{"formula": "cubic Mn₂FeCo₃Si₂", "sg": "Pn3̄m", "xc": "DFT-r2SCAN", "computed energy gap [eV]": 0.00}
{"formula": "monoclinic AsTe₂", "sg": "C2/m", "xc": "r2SCAN+rVV10", "computed energy gap [eV]": 0.00}
{"formula": "monoclinic Tl₂Nb₄O₁₁", "sg": "C2/c", "xc": "DFT-HSE06", "computed energy gap [eV]": 2.45}
{"formula": "monoclinic NaLiCdSnS₄", "sg": "P2/m", "xc": "HSE06+D3", "computed energy gap [eV]": 1.33}
{"formula": "rhombohedral BaCaGaSbO₆", "sg": "R3", "xc": "r2SCAN+rVV10", "computed energy gap [eV]": 2.21}
{"formula": "monoclinic ordered Mg₀.₇₅Zn₁.₂₅PtO₄", "sg": "Cm", "xc": "DFT-HSE06", "computed energy gap [eV]": 2.72}
{"formula": "Mn2Fe3Ge3", "sg": "P63/mmc", "xc": "DFT-r2SCAN", "computed energy gap [eV]": 0.00}
{"formula": "monoclinic GdIn₁₅Te₈Se₁₆", "sg": "Cm", "xc": "DFT-HSE06", "computed energy gap [eV]": 2.23}
{"formula": "monoclinic CrGeO₅", "sg": "Pc", "xc": "DFT-HSE06", "computed energy gap [eV]": 2.37}
{"formula": "SrGeO3", "sg": "Pm-3m", "xc": "G0W0 with spin-orbit coupling", "computed energy gap [eV]": 2.57, "experiment": "band gap = 2.8 eV (cubic perovskite)"}
{"formula": "hexagonal KWO₃F", "sg": "P6̄", "xc": "DD-r2SCANH with spin-orbit coupling", "computed energy gap [eV]": 6.06}
{"formula": "tetragonal LiLaYTiO₅Cl", "sg": "P4/nmm", "xc": "DFT-HSE06", "computed energy gap [eV]": 3.29}
{"formula": "monoclinic Na₇Cu₂Ag₂TlAs₄", "sg": "Cm", "xc": "DFT-HSE06", "computed energy gap [eV]": 0.49}
{"formula": "K40Cu7GaO16Se8", "sg": "Imm2", "xc": "DFT-HSE06", "computed energy gap [eV]": 1.94}
{"formula": "Mg3Sc5N7", "sg": "R3m", "xc": "DFT-r2SCAN", "computed energy gap [eV]": 0.08}
{"formula": "Ac2AlP3", "sg": "Pnma", "xc": "DFT-HSE06", "computed energy gap [eV]": 0.42}
{"formula": "monoclinic Mg₃Mn(BF₄)₈", "sg": "P2/m", "xc": "DFT-HSE06", "computed energy gap [eV]": 7.46}
{"formula": "cubic ordered In₀.₈₇₅Al₀.₁₂₅P", "sg": "F4̄3m", "xc": "evGW0", "computed energy gap [eV]": 1.80}
{"formula": "orthorhombic TlIn₁₆Se₇S₁₆", "sg": "Pmm2", "case": "no spin", "xc": "HSEsol", "computed energy gap [eV]": 1.01}
{"formula": "Mg2Nb5Ir5Zn3Sb2", "sg": "Imm2", "xc": "DFT-r2SCAN", "computed energy gap [eV]": 0.31}
{"formula": "monoclinic Na₄AgCl₆", "sg": "Cc", "xc": "r2SCAN+rVV10", "computed energy gap [eV]": 0.59}
{"formula": "orthorhombic Cs₂CaLu₄Te₈", "sg": "Pmma", "xc": "DFT-HSE06", "computed energy gap [eV]": 1.67}
{"formula": "trigonal Al₂GeSe₄", "sg": "P3̄m1", "xc": "DFT-HSE06", "computed energy gap [eV]": 1.71}
{"formula": "orthorhombic Ba₂Si₅N₈", "sg": "Pmn2₁", "xc": "DFT-HSE06", "computed energy gap [eV]": 4.13, "experiment": "optical gap = 4.43 eV (at an unstated temperature, by diffuse reflection, on a powder)"}